| formula | symmetry | case | theory | remark | result | experiment |
|---|---|---|---|---|---|---|
| Li2TaNbO6 | R3 | at 4.5 GPa | PBEsol | - | hole effective mass (harmonic mean over directions) 2.224 m_e | - |
| cubic Mn1 V1 | Pm-3m, cubic | - | PET-OMat-S (machine-learned potential) | - | VRH shear modulus G 115.3 GPa; E_VRH 294.7 GPa; elastic stiffness coefficient c11 441.1 GPa; elastic stiffness coefficient c12 111.8 GPa; elastic stiffness coefficient c44 90.50 GPa | - |
| tetragonal K1 Mg1 Sb1 | P4/nmm, tetragonal | - | GW (G₀W₀@PBE) | - | theoretical min. direct gap 2.177 eV | - |
| triclinic Al2 Mg2 O5 | P-1, triclinic | - | PBE0@PBE | - | theoretical band gap 5.81 eV | - |
| orthorhombic Hf2 O8 Sn1 Zr1 | Pmm2, orthorhombic | - | PBEsol | - | cell volume per atom 11.1 Å³/atom | - |
| TiIrO4 | P21/c | -1.5% uniaxial strain along [001] | PBEsol+U | - | DOS within ~0.4 eV of E_F 0.372 states/eV per atom; E(ε) − E(0) 1.342 meV per atom; uniaxial stress (tension positive) -2.571 GPa | - |
| orthorhombic O6 Sr2 Ti1 Zr1 | Pmm2, orthorhombic | - | r2SCAN | doubtful | formation energy -3.53 eV per atom | - |
| monoclinic Nb1 O20 Ta3 V4 | Pm, monoclinic | - | r2SCAN | - | largest local magnetic moment (spin contribution) 0.000 μ_B | - |
| orthorhombic Ba1 O6 Sr1 Zr2 | Amm2, orthorhombic | started as Amm2 | r2SCAN | doubtful: it includes the strain energy of another functional's geometry | formation energy -3.61 eV per atom | - |
| tetragonal Bi2 I1 O4 Pr1 | P4/mmm, tetragonal | at 16 GPa | PBEsol | - | relative volume change -15.09 % | - |
| trigonal Hf1 O9 Pb3 Sn1 Zr1 | P3m1, trigonal | - | MACE-MPA-0 (machine-learned potential) | - | formation energy -2.29 eV per atom | - |
| O4 Ti1 V1 | - | two-dimensional (2D) nanosheet, -1.5% uniaxial strain in its plane, at right angles to a shortest lattice vector | PBE | - | total magnetic moment per atom 0.17 Bohr magnetons per atom | - |
| orthorhombic titanium orthosilicate | Cmmm, orthorhombic | -2.25% biaxial strain in the (010) plane | rigid-ion Morse (force field) | without LO-TO splitting | top zone-centre optical mode 996 cm⁻¹ | - |
| orthorhombic Se4 Sn1 Zr1 | Imma, orthorhombic | - | MACE-MPA-0 (machine-learned potential) | without LO-TO splitting | top zone-centre optical mode 193 cm⁻¹ | - |
| ZrTaNb2N4 | P3m1 | -2.4% biaxial strain in the (0001) plane | LAK | - | DOS within ~0.2 eV of E_F 0.199 states/eV per atom | - |
| hexagonal B2 N1 P1 | P-6m2, hexagonal | - | rev-vdW-DF2 | - | formation energy 0.13 eV per atom | - |
| WTa6 | Fmmm | - | PET-OMat-S (machine-learned potential) | - | lowest optical-branch frequency at the BZ center (negative for an imaginary mode) 33.14 cm⁻¹ | - |
| anti-Ruddlesden–Popper Ca4As2O | - | -1% uniaxial strain along [001] | PBEsol | without LO-TO splitting | top zone-centre optical mode 427 cm⁻¹ | - |
| Sc2 Se4 Zn1 | - | two-dimensional (2D) nanosheet | r2SCAN | - | EA 4.24 eV | - |
| TiS2 | P-3m1 | +2% biaxial strain in the (0001) plane | PBE+D3(BJ) | - | cell volume per atom 18.5 Å³/atom | unstrained TiS2 (P-3m1): volume = 18.96 Å³/atom (diffraction) |
| trigonal Cu2 In1 O4 Sc1 | P-3m1, trigonal | - | PBEsol | - | formation energy -1.81 eV per atom | - |
| HfZrGe2O8 | Pm | - | MACE-MPA-0 (machine-learned potential) | without LO-TO splitting | top zone-centre optical mode 749 cm⁻¹ | - |
| hexagonal As1 Cr1 Ni1 | P-62m, hexagonal | - | LDA | - | total magnetic moment per atom 0.42 Bohr magnetons per atom | net moment = 0.37 μB/atom (at 4.2 K, from magnetisation, by an Arrott plot, on a polycrystal) |
| cubic O6 Pb2 Sn1 Ti1 | Fm-3m, cubic | - | r2SCAN+rVV10 | doubtful | hole effective mass (harmonic mean over directions) 0.844 m_e | - |